Calculated properties

r2SCAN+rVV10 gives CuNiGa2S4 (space group Pc) a V/N of 18.5 A^3/atom. DFT (PBEsol) predicts that NaCdAs (space group P4/nmm) (compare: structure) has a V_PBEsol of 23.14 A^3/atom and an energy of formation ΔEf (GGA-PBEsol) of -0.353 eV/atom. Experiment gives NaCdAs (Pnma) a volume of 22.71 Å³/atom (diffraction). HSE06+D3 predicts that ScSn2SbS6 (space group P21) has a calculated minimum direct energy gap of 1.93 eV, a calculated band gap in the presence of spin-orbit coupling of 1.86 eV, a density of 4.46 g/cc and a formation energy with respect to competing phases of 2 meV atom⁻¹. r2SCANh gives CuSnO3 (space group Ibca) a V/N of 11.5 A^3/atom.